LaTh2FeSb6 in C222 by the learned potential PET-OMATPES, at its own relaxed structure and not DFT's -> volume in a learned potential, at its own relaxed structure 28.41 Å³ per atom, formation energy in a learned potential, at its own relaxed structures -0.811 eV per atom, energy above rivals in a learned potential, at its own relaxed structures 66 meV per atom
YThW2N5 in P4/mmm, no. 123 by the learned potential PET-MAD, at its own relaxed structure and not DFT's -> volume in a learned potential, at its own relaxed structure 12.65 Å³ per atom, formation energy in a learned potential, at its own relaxed structures -1.150 eV per atom, energy above rivals in a learned potential, at its own relaxed structures 148 meV per atom
Y2MnN in Cmcm, no. 63 by the learned potential PET-OMATPES, at its own relaxed structure and not DFT's -> volume in a learned potential, at its own relaxed structure 19.69 Å³ per atom, formation energy in a learned potential, at its own relaxed structures -0.915 eV per atom, energy above rivals in a learned potential, at its own relaxed structures 108 meV per atom
Ti2PtGa2 in I4/mmm, no. 139 by the learned potential PET-MAD, at its own relaxed structure and not DFT's -> volume in a learned potential, at its own relaxed structure 15.71 Å³ per atom, formation energy in a learned potential, at its own relaxed structures -0.490 eV per atom, energy above rivals in a learned potential, at its own relaxed structures 274 meV per atom
Ba3Ac2Si3 in P63/mcm by the learned potential PET-MAD, at its own relaxed structure and not DFT's -> volume in a learned potential, at its own relaxed structure 35.97 Å³ per atom, formation energy in a learned potential, at its own relaxed structures -0.395 eV per atom, energy above rivals in a learned potential, at its own relaxed structures 129 meV per atom
KSb4F13 in P1 by the learned potential PET-MAD, at its own relaxed structure and not DFT's -> volume in a learned potential, at its own relaxed structure 16.94 Å³ per atom, formation energy in a learned potential, at its own relaxed structures -2.540 eV per atom, energy above rivals in a learned potential, at its own relaxed structures 41 meV per atom [expt.: KSb4F13 (I4/m): volume 16.42 Å³/atom (diffraction)]
KMgNbOF5 in P4mm by the learned potential PET-MAD, at its own relaxed structure and not DFT's -> volume in a learned potential, at its own relaxed structure 14.97 Å³ per atom, formation energy in a learned potential, at its own relaxed structures -3.211 eV per atom, energy above rivals in a learned potential, at its own relaxed structures 197 meV per atom
Na5Ni2Sn5As6 in P3m1, no. 156 by the learned potential PET-OMATPES, at its own relaxed structure and not DFT's -> volume in a learned potential, at its own relaxed structure 24.02 Å³ per atom, formation energy in a learned potential, at its own relaxed structures -0.364 eV per atom, energy above rivals in a learned potential, at its own relaxed structures 36 meV per atom
Mn3O4 in Pbam by the learned potential PET-OMATPES, at its own relaxed structure and not DFT's -> volume in a learned potential, at its own relaxed structure 10.17 Å³ per atom, formation energy in a learned potential, at its own relaxed structures -2.040 eV per atom, energy above rivals in a learned potential, at its own relaxed structures 57 meV per atom [expt.: Mn3O4 (I41/amd): volume 11.21 Å³/atom (diffraction), formation enthalpy -1382 kJ/mol]
Mn2Pb15S3 in R-3m, no. 166 by the learned potential PET-OMATPES, at its own relaxed structure and not DFT's -> volume in a learned potential, at its own relaxed structure 27.90 Å³ per atom, formation energy in a learned potential, at its own relaxed structures -0.250 eV per atom, energy above rivals in a learned potential, at its own relaxed structures 31 meV per atom
Ca3Fe5O12 in Pm by the learned potential PET-OMATPES, at its own relaxed structure and not DFT's -> volume in a learned potential, at its own relaxed structure 10.45 Å³ per atom, formation energy in a learned potential, at its own relaxed structures -2.030 eV per atom, energy above rivals in a learned potential, at its own relaxed structures 39 meV per atom
NaAlTi2O6 in Pm by the learned potential PET-MAD, at its own relaxed structure and not DFT's -> volume in a learned potential, at its own relaxed structure 10.32 Å³ per atom, formation energy in a learned potential, at its own relaxed structures -3.089 eV per atom, energy above rivals in a learned potential, at its own relaxed structures 67 meV per atom
SrTa2B2O9 in R32, no. 155 by the learned potential PET-MAD, at its own relaxed structure and not DFT's -> volume in a learned potential, at its own relaxed structure 11.92 Å³ per atom, formation energy in a learned potential, at its own relaxed structures -3.036 eV per atom, energy above rivals in a learned potential, at its own relaxed structures 29 meV per atom
LiRhAs in P63/mmc by the learned potential PET-MAD, at its own relaxed structure and not DFT's -> volume in a learned potential, at its own relaxed structure 14.11 Å³ per atom, formation energy in a learned potential, at its own relaxed structures -0.564 eV per atom, energy above rivals in a learned potential, at its own relaxed structures 140 meV per atom
Co3BO5 in P21/m, no. 11 by the learned potential PET-OMATPES, at its own relaxed structure and not DFT's -> volume in a learned potential, at its own relaxed structure 9.25 Å³ per atom, formation energy in a learned potential, at its own relaxed structures -1.538 eV per atom, energy above rivals in a learned potential, at its own relaxed structures 95 meV per atom [expt.: Co3BO5 (Pbam): volume 9.17 Å³/atom (diffraction)]
Cs3CdAs2 in Ibam, no. 72 by the learned potential PET-MAD, at its own relaxed structure and not DFT's -> volume in a learned potential, at its own relaxed structure 40.62 Å³ per atom, formation energy in a learned potential, at its own relaxed structures -0.433 eV per atom, energy above rivals in a learned potential, at its own relaxed structures 131 meV per atom
UFeGe in Pnma by the learned potential PET-OMATPES, at its own relaxed structure and not DFT's -> volume in a learned potential, at its own relaxed structure 17.52 Å³ per atom, formation energy in a learned potential, at its own relaxed structures -0.240 eV per atom, energy above rivals in a learned potential, at its own relaxed structures 59 meV per atom
K2CuO2 in P42/mbc by the learned potential PET-MAD, at its own relaxed structure and not DFT's -> volume in a learned potential, at its own relaxed structure 20.35 Å³ per atom, formation energy in a learned potential, at its own relaxed structures -0.995 eV per atom, energy above rivals in a learned potential, at its own relaxed structures 221 meV per atom
TiTa4ReTe4 in C2/m, no. 12 by the learned potential PET-MAD, at its own relaxed structure and not DFT's -> volume in a learned potential, at its own relaxed structure 23.13 Å³ per atom, formation energy in a learned potential, at its own relaxed structures -0.395 eV per atom, energy above rivals in a learned potential, at its own relaxed structures 96 meV per atom
CeMnRu2Si2 in Cmmm by the learned potential PET-OMATPES, at its own relaxed structure and not DFT's -> volume in a learned potential, at its own relaxed structure 16.16 Å³ per atom, formation energy in a learned potential, at its own relaxed structures -0.669 eV per atom, energy above rivals in a learned potential, at its own relaxed structures 117 meV per atom
AgCdTaTe4 in I222 by the learned potential PET-MAD, at its own relaxed structure and not DFT's -> volume in a learned potential, at its own relaxed structure 35.51 Å³ per atom, formation energy in a learned potential, at its own relaxed structures -0.325 eV per atom, energy above rivals in a learned potential, at its own relaxed structures 66 meV per atom
GeNF in Pca21, no. 29 by the learned potential PET-MAD, at its own relaxed structure and not DFT's -> volume in a learned potential, at its own relaxed structure 12.79 Å³ per atom, formation energy in a learned potential, at its own relaxed structures -1.173 eV per atom, energy above rivals in a learned potential, at its own relaxed structures -1 meV per atom
ZrTiSiAs in P4/nmm, no. 129 by the learned potential PET-MAD, at its own relaxed structure and not DFT's -> volume in a learned potential, at its own relaxed structure 17.34 Å³ per atom, formation energy in a learned potential, at its own relaxed structures -0.922 eV per atom, energy above rivals in a learned potential, at its own relaxed structures 146 meV per atom
MnRh2TiTe2 in I-42d, no. 122 by the learned potential PET-OMATPES, at its own relaxed structure and not DFT's -> volume in a learned potential, at its own relaxed structure 19.47 Å³ per atom, formation energy in a learned potential, at its own relaxed structures -0.712 eV per atom, energy above rivals in a learned potential, at its own relaxed structures -7 meV per atom
CsYV2O7 in R3m, no. 160 by the learned potential PET-OMATPES, at its own relaxed structure and not DFT's -> volume in a learned potential, at its own relaxed structure 20.08 Å³ per atom, formation energy in a learned potential, at its own relaxed structures -2.880 eV per atom, energy above rivals in a learned potential, at its own relaxed structures 29 meV per atom
TaNi4Ir4Si in P4/mmm, no. 123 by the learned potential PET-OMATPES, at its own relaxed structure and not DFT's -> volume in a learned potential, at its own relaxed structure 12.72 Å³ per atom, formation energy in a learned potential, at its own relaxed structures -0.336 eV per atom, energy above rivals in a learned potential, at its own relaxed structures 142 meV per atom
Tl5Co2Cl10 in P1, no. 1 by the learned potential PET-OMATPES, at its own relaxed structure and not DFT's -> volume in a learned potential, at its own relaxed structure 30.36 Å³ per atom, formation energy in a learned potential, at its own relaxed structures -1.087 eV per atom, energy above rivals in a learned potential, at its own relaxed structures 28 meV per atom
LiBaFeSe3 in C2/m, no. 12 by the learned potential PET-OMATPES, at its own relaxed structure and not DFT's -> volume in a learned potential, at its own relaxed structure 26.07 Å³ per atom, formation energy in a learned potential, at its own relaxed structures -1.295 eV per atom, energy above rivals in a learned potential, at its own relaxed structures -6 meV per atom
BaSn2 in P63mc, no. 186 by the learned potential PET-MAD, at its own relaxed structure and not DFT's -> volume in a learned potential, at its own relaxed structure 37.09 Å³ per atom, formation energy in a learned potential, at its own relaxed structures -0.565 eV per atom, energy above rivals in a learned potential, at its own relaxed structures 149 meV per atom [expt.: BaSn2 (P-3m1): volume 34.65 Å³/atom (293 K, diffraction)]
Ni3Se2Cl2O8 in R-3m, no. 166 by the learned potential PET-OMATPES, at its own relaxed structure and not DFT's -> volume in a learned potential, at its own relaxed structure 15.90 Å³ per atom, formation energy in a learned potential, at its own relaxed structures -0.745 eV per atom, energy above rivals in a learned potential, at its own relaxed structures 145 meV per atom
Ag5FeCl8 in C2/m, no. 12 by the learned potential PET-OMATPES, at its own relaxed structure and not DFT's -> volume in a learned potential, at its own relaxed structure 22.71 Å³ per atom, formation energy in a learned potential, at its own relaxed structures -0.704 eV per atom, energy above rivals in a learned potential, at its own relaxed structures 55 meV per atom
Sc2Ta2B5C in Cmcm by the learned potential PET-MAD, at its own relaxed structure and not DFT's -> volume in a learned potential, at its own relaxed structure 10.50 Å³ per atom, formation energy in a learned potential, at its own relaxed structures -0.846 eV per atom, energy above rivals in a learned potential, at its own relaxed structures 68 meV per atom